Compound; Symmetry; System; experimental value; Functional; Remark; Volume [Å³/atom]
BaLa2ZrO6; P21/c; -; -; PBEsol; -; 17
ZrTaTi2Si4; Pmm2; at 6 GPa; -; PET-OMat-S (machine-learned potential); -; 15
rock-salt CaS; Fm-3m; at 2 GPa; CaS (Fm-3m) at ambient pressure: volume 23.03 Å³/atom (diffraction); PBEsol; -; 22
K2Si4O9; P-1; [100] axis strained uniaxially by -1.6%; unstrained K2Si4O9 (P63/m): volume 12.00 Å³/atom (diffraction); PBEsol; -; 16
CoIr7Ti4; C2/m; under 10 GPa; -; MACE-MPA-0 (machine-learned potential); -; 15
CdV3TmO8; Cc; -; -; PBE+U; -; 13
TaFeSr2O6; P4/mmm; [100] axis strained uniaxially by -1.6%; unstrained TaFeSr2O6 (P21/c): volume 12.57 Å³/atom (diffraction); PBEsol; doubtful; 12
ordered In0.75Ga0.25Te; P3m1; -; -; PET-OMAD-S+D3(BJ) (machine-learned potential); -; 32
SnSc2CdO6; P-6m2; -; -; SevenNet-l3i5 (machine-learned potential); -; 14
ZnCd5S5Se; P31m; -; -; Stillinger-Weber (force field); -; 24
ordered LiBr0.75Cl0.25; Pm-3m; -; -; PBEsol; -; 19
ordered In0.5Ga0.5S; P-6m2; [0001] axis strained uniaxially by -3%; -; SevenNet-l3i5+D3(BJ) (machine-learned potential); -; 24
Se; Pm-3m; -; Se (P21/c): volume 29.25 Å³/atom (150 K, diffraction); r2SCAN+rVV10; -; 22
Rh7Eu4As6; Im-3m; -; -; PBE+U; -; 19
NiPdGe2; Pmn2_1; -2.4% isotropic strain within the (001) plane; -; PBEsol; -; 14
RuCo2NiSi8; Cm; -; -; PBEsol; -; 13
Hg2AsI; R3m; -; -; LDA; -; 32
bcc Cs; -; -; volume 110.45 Å³/atom (5 K, diffraction); WC; -; 111
ordered Si3.5Ge0.5C3; R3m; -; -; LDA; -; 12
ordered Mg0.5Cd0.5Te; P3m1; -; -; optB88-vdW; -; 35
HfSSe; P3m1; -; -; PBE+D3(BJ); -; 23
GaCuO2; R3m; +1.2% isotropic strain within the (10-10) plane; unstrained GaCuO2 (R-3m): volume 11.32 Å³/atom (diffraction); SevenNet-l3i5 (machine-learned potential); -; 12
EuZnAlP2; P21/m; +1.5% uniaxial strain along [010]; -; PBE; -; 20
ordered Si0.5Ge0.5; P-6m2; -; -; Tersoff (force field); -; 21